Simulation summary

Ge2N2O (space group Cmc2_1); PBEsol (remark: without LO-TO splitting); ω_max(Γ): 882 cm^-1
α-CuInSe2, under biaxial strain of +1.5% in the (001) plane, other dimensions fixed; PBEsol; elastic strain energy: 4.126 meV/atom; mean biaxial stress (tension positive): 1.875 GPa
MoS2Se2W (space group P-6m2), (0001) plane strained biaxially by +3%; PET-OMAD-S+D3(BJ) (machine-learned potential); elastic strain energy: 25.29 meV/atom; mean biaxial stress (tension positive): 7.407 GPa
NiSi2 (space group Fm-3m); PBE; volume per atom: 13 Å3/atom [observed: volume 13.17 Å³/atom (diffraction)]
Se2Ta, freestanding sheet; PBE; mean density of states in a window of roughly ±0.2 eV centred on EF: 0.599 states/eV per atom
CoCuO4 (space group Amm2); rev-vdW-DF2; mean density of states in a window of roughly ±0.2 eV centred on EF: 0.732 states/eV per atom
Mn3NNi (space group P4/mmm), -0.5% [110] uniaxial strain; PBEsol; cell parameter a: 3.686 Å; cell length c: 3.732 Å; volumetric mass density: 7.777 g/cm³; mean nearest-neighbor separation: 1.999 Å; minimum distance from N to its nearest neighbors: 1.843 Å; largest N–ligand distance in the first coordination shell: 1.866 Å
S3SeSn2, freestanding sheet, both in-plane lattice constants changed by +0.75%; PBE; CBM depth below vacuum: 5.3 eV
MoN4Nb2Zr (space group P2/m), -0.8% [010] uniaxial strain; PBEsol; mean density of states in a window of roughly ±0.2 eV centred on EF: 0.285 states/eV per atom; elastic strain energy: 0.804 meV/atom; uniaxial stress (+ tensile, − compressive): -2.916 GPa
Pb2Si3CGe4 (space group R3m), at 1.5 GPa; PBEsol; cell parameter a: 3.895 Å; cell length c: 49.89 Å; volumetric mass density: 6.089 g/cm³; mean nearest-neighbor separation: 2.313 Å; minimum distance from Ge to its nearest neighbors: 2.356 Å; largest Ge–ligand distance in the first coordination shell: 2.617 Å
AuFeOTe (space group Cmme); HSE06; calculated band-gap energy: 0.0 eV
AgAlCu (space group P3m1), at a pressure of 9 GPa; EAM (force field); volume per atom: 14 Å3/atom
Fe3Co2Ni (space group Cmmm), on the lattice of Fe3Co2Pd; PBE; mean density of states in a window of roughly ±0.2 eV centred on EF: 0.989 states/eV per atom; spin polarization near the Fermi level: -69.33 %; largest local magnetic moment (spin contribution): 2.910 μ_B
α-AgAlO2; r2SCAN; lowest zone-centre optic mode frequency (negative when imaginary): -57.44 cm^-1; mean electronic dielectric constant ε∞: 4.997; n∞ (orientational average): 2.235
GeO6Si2 (space group C222), +2% [100] uniaxial strain; PBEsol; calculated minimum direct band gap: 4.325 eV
Ge3Pd2Pt2Si (space group Pm); MACE-MPA-0 (machine-learned potential); bulk modulus K: 137 GPa
CSiZr2 (space group Pmmn), at a pressure of 1.5 GPa; r2SCAN; mean density of states in a window of roughly ±0.2 eV centred on EF: 0.225 states/eV per atom
P, sheet, +1.6% uniaxial strain along a shortest lattice vector, other dimensions held; PBEsol; elastic strain energy: 2.889 meV/atom; uniaxial stress (tension positive): 1.628 N/m
MoS4W (space group Cc); rev-vdW-DF2; formation enthalpy: -1.0 eV atom⁻¹
Li2PbPBi (space group P4mm); PBEsol; mean density of states in a window of roughly ±0.2 eV centred on EF: 0.372 states/eV per atom
GeSiO4 (space group P21/c), -0.5% uniaxial strain along [010]; PBEsol; directionally averaged hole effective mass (harmonic mean): 1.270 m0; elastic strain energy: 0.178 meV/atom; uniaxial stress (+ tensile, − compressive): -1.227 GPa
KMgP (space group P4/nmm); HSE06@PBE; calculated band-gap energy: 2.6 eV
MoSSe (space group P-6m2); PBE+D3(BJ); cell parameter a: 3.211 Å; cell length c: 24.82 Å; volumetric mass density: 6.202 g/cm³; mean nearest-neighbor separation: 2.454 Å; minimum distance from Se to its nearest neighbors: 2.516 Å; largest Se–ligand distance in the first coordination shell: 2.523 Å
HgIn (space group R-3m), (0001) plane strained biaxially by -2.25%; PBE; mean density of states in a window of roughly ±0.2 eV centred on EF: 0.447 states/eV per atom; Fermi velocity averaged over the Fermi surface: 12.12 10⁵ m/s; mean biaxial stress (tension positive): -0.437 GPa